Calculated properties

With PET-MAD-S 1.6 (machine-learned potential), we obtain for NbTiN2 [No. 12] a bulk modulus of 269 GPa. Calculations on CrMnPt2Cd2 [R3m] with PET-OMat-S (machine-learned potential) (remark: not the ground state) yield a bulk modulus of 110 GPa. Calculations on Nb2TaP3 [No. 5] with PET-OMAD-S (machine-learned potential) yield a bulk modulus of 185 GPa. With GFN1-xTB (tight binding), we obtain for WZrS2Se2 [No. 6] (remark: doubtful: it relaxed to a cell whose proportions differ from the given one's by over 8%) a bulk modulus of 52 GPa. With DFT (PBE), we obtain for ScBe5 [No. 191] a bulk modulus of 109 GPa. With DFT (PBEsol), we obtain for Cu (remark: doubtful) a bulk modulus of 164 GPa. As measured, it has a bulk modulus of 140 GPa (fcc). Calculations on Zr5CN4 [No. 166] with PET-OMat-S (machine-learned potential) yield a bulk modulus of 232 GPa. With MACE-MPA-0 (machine-learned potential), we obtain for LuGa3O6 [No. 146] a bulk modulus of 175 GPa. With EAM (force field), we obtain for Al2NiCo [No. 160] (remark: doubtful: it relaxed to a cell whose proportions differ from the given one's by over 8%) a bulk modulus of 78 GPa. With MACE-MPA-0 (machine-learned potential), we obtain for MoFeB [P-62m] a bulk modulus of 262 GPa. Calculations on trigonal Te [No. 154] with DFT (PBE) yield a bulk modulus of 23 GPa. Experimentally, it has a bulk modulus of 19 GPa. Calculations on SnPd2Si [No. 31] with PET-MAD-S 1.6 (machine-learned potential) yield a bulk modulus of 113 GPa. Calculations on Heusler Ni2MnGe [No. 225] with r2SCAN meta-GGA yield a bulk modulus of 174 GPa. Calculations on BiThTe [No. 129] with PET-OMat-S (machine-learned potential) yield a bulk modulus of 65 GPa. With r2SCAN meta-GGA, we obtain for AlTlPAs [No. 156] a bulk modulus of 64 GPa. Calculations on CdO [No. 216] with MACE-MPA-0+D3(BJ) (machine-learned potential) yield a bulk modulus of 94 GPa. In the lab, CdO (halite, Fm-3m) shows a bulk modulus of 148 GPa (static compression). Calculations on Ga2AlSb3 [No. 156] with DFT (PBEsol) yield a bulk modulus of 52 GPa. With DFT (PBEsol), we obtain for InTe [I4/mcm] a bulk modulus of 26 GPa. Measurements on it find a bulk modulus of 28.7 GPa (high-pressure diffraction). With r2SCAN meta-GGA, we obtain for face-centered cubic Co a bulk modulus of 207 GPa. Measurements on it find a bulk modulus of 187 GPa (fcc). With r2SCAN meta-GGA, we obtain for WTa2N3 [No. 155] a bulk modulus of 373 GPa. With revPBE, we obtain for Pt [Fm-3m] a bulk modulus of 240 GPa. Measurements on it find a bulk modulus of 278.3 GPa (fcc). Calculations on Pd9PtFeMn [No. 156] with PET-OMat-S (machine-learned potential) yield a bulk modulus of 150 GPa. With r2SCAN meta-GGA, we obtain for CrNaO2 [No. 12] a bulk modulus of 137 GPa. With SevenNet-0 (machine-learned potential), we obtain for Pd2Si [Pnma] a bulk modulus of 168 GPa.